First-principles data

ScMgGe [P63/mmc] | PET-OMAD-S (machine-learned potential) (remark: without LO-TO splitting) | highest phonon wavenumber at q = 0 (without LO–TO splitting): 323 cm⁻¹
HgZnS2 [P3m1], -3.6% biaxial strain in the (0001) plane, other dimensions held | Stillinger-Weber (force field) | elastic strain energy: 34.76 meV per atom | average in-plane stress (tensile positive): -6.895 GPa
YCrGe3 [P63/mmc], non-spin-polarized | DFT-PBEsol | length of lattice vector a: 6.040 Å | c: 5.438 Å | density: 6.936 g/cc | mean nearest-neighbour (NN) spacing: 2.555 Å
ScWAs2 [P-6m2], P = 7.5 GPa | DFT-PBE | calculated energy band gap: 0.00 eV
BST50 (BaSrTi2O6) [Fm-3m], uniaxial strain ∥ [111]: -1.5% | DFT-PBEsol | length of lattice vector a: 7.844 Å | density: 5.736 g/cc | mean nearest-neighbour (NN) spacing: 2.120 Å | min. Ba–1NN distance: 2.756 Å | distance from barium to the furthest atom in its first coordination sphere: 2.790 Å | strain averaged over the two transverse directions: 0.354 %
Ag2PdO2 [Immm] | DFT-PBEsol | atomic volume: 13.3 A^3/atom; vs lab value: volume = 13.56 Å³/atom (diffraction)
Ge3C [P-4m2], shear strain of +1.2% between the [100] and [001] directions | DFT-PBE | mean nearest-neighbour (NN) spacing: 2.186 Å | min. C–1NN distance: 2.116 Å | distance from carbon to the furthest atom in its first coordination sphere: 2.130 Å
CaCd2P2 [P-3m1], +2% biaxial strain in the (0001) plane | DFT-PBEsol | length of lattice vector a: 4.337 Å | c: 6.835 Å | density: 4.875 g/cc | mean nearest-neighbour (NN) spacing: 2.707 Å | min. Ca–1NN distance: 2.988 Å | distance from calcium to the furthest atom in its first coordination sphere: 2.988 Å; vs lab value: unstrained CaCd2P2 (CaAl2Si2 type, P-3m1): density = 4.87 g/cm³ (X-ray density, X-ray diffraction); unstrained CaCd2P2 (P-3m1): a = 4.277, c = 7.031 Å (diffraction)
Na2In2GeS6 [Cc], uniaxial strain ∥ [100]: +0.75% | DFT (LDA) | electron effective mass: 0.27 m_e
Pb2HgSeTe2 [P-3m1] | DFT-PBEsol (remark: doubtful) | density of states within about 0.2 eV of the Fermi energy: 0.105 states/eV per atom
defect chalcopyrite zinc thiogallate [I-4], uniaxially strained by +1% along [100], zero transverse strain | DFT-r2SCAN | electron effective mass: 0.24 m_e
ErNb [P-6m2] | DFT-PBEsol | atomic volume: 21.3 A^3/atom
CsAgO [I4/mmm], +2% biaxial strain parallel to (001) | DFT-PBE | atomic volume: 29.2 A^3/atom; vs lab value: unstrained CsAgO (I4/mmm): volume = 26.96 Å³/atom (diffraction)
hcp lutetium | DFT-PBEsol | density: 10.56 g/cc | mean nearest-neighbour (NN) spacing: 3.332 Å | length of lattice vector a: 3.447 Å | c: 5.345 Å | ⟨dNN⟩ (Lu site, 12-fold coordination): 3.390 Å; vs lab value: density = 9.84 g/cm³ (α, hcp, 293 K), a = 3.505, c = 5.549 Å (hcp, 297 K)
GeSi3O8 [C2] | DFT-PBEsol | atomic volume: 14.8 A^3/atom
ZrO2 [Pca21], -0.5% biaxial strain in the (001) plane | rigid-ion Morse (force field) | elastic strain energy: 1.114 meV per atom | average in-plane stress (tensile positive): -3.170 GPa
RuRh2Co2 [I4/mmm] | r2SCAN+rVV10 (remark: doubtful: it includes the strain energy of another functional's geometry) | ΔEf: 0.05 eV atom⁻¹
Ti3Nb2N5 [Immm], +2% (001) biaxial strain, out-of-plane dimension fixed | DFT-r2SCAN | mean nearest-neighbour (NN) spacing: 2.154 Å | min. N–1NN distance: 2.137 Å | distance from nitrogen to the furthest atom in its first coordination sphere: 2.234 Å
L12 ScAl3 [Pm-3m] | vdW-DF-cx | C44: 73.01 GPa | Poisson's ratio (Voigt–Reuss–Hill average): 0.182 | longitudinal sound velocity vl (polycrystalline): 7.763 km/s | shear sound speed (polycrystalline): 4.838 km/s | elastic Debye temperature θD: 614.6 K; vs lab value: Poisson's ratio = 0.201
Ca2FeNbO6 [P4/mmm] | MACE-MPA-0 (machine-learned potential) | atomic volume: 12.7 A^3/atom
LaB2O4Cl [P-1], P = 8 GPa | DFT-PBEsol | distance from lanthanum to the furthest atom in its first coordination sphere: 2.654 Å | volume change: -8.753 %
TaMo3S5Te3 [Pm], +2.4% uniaxial strain along [100] | r2SCAN+D3(BJ) | length of lattice vector a: 5.921 Å | b: 3.221 Å | c: 13.30 Å | density: 6.625 g/cc | mean nearest-neighbour (NN) spacing: 2.498 Å | min. S–1NN distance: 2.387 Å
silver indium sulfide (AgInS2) [I-42d], in the AgInSe2 lattice | DFT-PBE (remark: doubtful: the gap is so narrow that the bands may be inverted) | hole effective mass (harmonic mean over directions): 0.168 m_e
Li3Au [Fm-3m] | DFT-PBEsol | frequency of the lowest Γ-point optical mode (negative values denote imaginary frequencies): 176.8 cm⁻¹